Calculated properties

Task: estimate the PBEsol result for La4PAsSb2 in P2/m (-0.5% uniaxial strain along [001]).
Answer: density of states within about 0.2 eV of the Fermi level 0.147 states/eV per atom, energy relative to the unstrained cell 0.158 meV/atom and uniaxial stress, positive in tension -0.368 GPa

Task: estimate the HSE06 result for BaAgAl3 in I4mm, No. 107.
Answer: calculated band gap 0.0 eV

Task: estimate the r2SCAN result for BaPbSn2F8 in Imm2, No. 44.
Answer: mean electronic relative permittivity 2.915 and long-wavelength refractive index (mean over directions) 1.707

Q: What does HSE06 give for ordered SrHf0.5Zr0.5O3 in Pm, No. 6?
A: The volume is 19 Å³ per atom.

Q: What does LDA give for InTaF6 in Fm-3m?
A: The volume is 24 Å³ per atom.

Q: What does LDA give for ZrVRu2 in P4/mmm, No. 123 (on the lattice of ZrTaRu2)?
A: The density of states within about 0.2 eV of the Fermi level is 1.307 states/eV per atom, the mean Fermi velocity is 1.975 10⁵ m/s and the largest spin moment on one atom is 0.000 μB.

As measured, BaCO3 (Pnma) has a volume of 15.23 Å³/atom (298 K, diffraction).
Task: estimate the LDA result for BaCO3 in R32, No. 155.
Answer: volume 16 Å³ per atom

Q: What does r²SCAN0 give for Ba4PI2Br3 in Cm, No. 8?
A: The calculated band gap is 3.3 eV.

Task: estimate the PBEsol result for Nb6IrPt in Pm-3.
Answer: longitudinal speed of sound in a polycrystal 5.585 km/s, transverse speed of sound in a polycrystal 2.913 km/s and elastic Debye temperature 378.9 K

Q: What does HSE06+D3(BJ) give for HfV2S6 in P-31m, No. 162?
A: The energy of formation is -1.3 eV per atom.

Q: What does HISS give for V3Mo in Immm?
A: The calculated band gap is 0.0 eV.

Q: What does PBEsol give for TiTaMnPt in F-43m?
A: The volume is 15 Å³ per atom.